Computed values

rhombohedral LuNbC2 (space group R-3m, rhombohedral) by LDA+U → total density of states (TDOS) at EF 0.162 states/eV per atom, average vF 5.220 10⁵ m/s
tetragonal SnCuO2 (space group P4mm, tetragonal) by DFT-LDA (remark: doubtful) → total density of states (TDOS) at EF 0.465 states/eV per atom, average vF 3.252 10⁵ m/s
Ta6BSi2 (space group P-62m) by DFT (PBE) → total density of states (TDOS) at EF 0.978 states/eV per atom
NbN (space group Fm-3m), on the lattice of ZrN by AM05 → total density of states (TDOS) at EF 0.567 states/eV per atom, arithmetic mean of the Voigt and Reuss shear moduli 91.81 GPa, aggregate Young's modulus Y (VRH) 237.0 GPa, second-order elastic constant C11 377.1 GPa, second-order elastic constant C12 94.73 GPa, second-order elastic constant C44 68.35 GPa [experiment: unstrained NbN (Fm-3m): shear modulus = 165 GPa (Voigt average of elastic constants measured by neutron scattering), C11 = 608 GPa (295 K, neutron scattering), C12 = 134 GPa (295 K, neutron scattering), C44 = 117 GPa (295 K, neutron scattering); unstrained NbN (cubic, Fm-3m): Young's modulus = 360 GPa (298 K)]
trigonal Ge2Sb2O5 (space group P-3m1, trigonal) by DFT (PBEsol) → total density of states (TDOS) at EF 0.105 states/eV per atom
trigonal TaV2MoCN3 (space group P3m1, trigonal), -1.2% biaxial strain parallel to (0001) by DFT (PBE) → total density of states (TDOS) at EF 0.280 states/eV per atom, strain energy Es 6.005 meV per atom, average in-plane stress (tensile positive) -8.398 GPa
hcp Mn (space group P63/mmc, hexagonal) by rSCAN (remark: doubtful) → total density of states (TDOS) at EF 1.169 states/eV per atom, average vF 3.106 10⁵ m/s
trigonal HfZr2CN2 (space group P3m1, trigonal), at p = 2 GPa by DFT-LDA → total density of states (TDOS) at EF 0.316 states/eV per atom
hexagonal Mn3Pt (space group P63/mmc, hexagonal) by DFT-LDA → total density of states (TDOS) at EF 0.484 states/eV per atom
trigonal ordered GaP0.5Sb0.5 (space group P3m1, trigonal), cell parameters taken from Ga2AsSb by DFT (PBE) → total density of states (TDOS) at EF 0.071 states/eV per atom
rhombohedral V2CO (space group R-3m, rhombohedral) by DFT (PBE) → total density of states (TDOS) at EF 0.523 states/eV per atom, average vF 4.150 10⁵ m/s
trigonal HfVN2 (space group P-3m1, trigonal) by PW91 → total density of states (TDOS) at EF 0.471 states/eV per atom, average vF 3.213 10⁵ m/s, degree of spin polarisation around EF 17.45 %, maximum site-projected spin moment 0.921 Bohr magnetons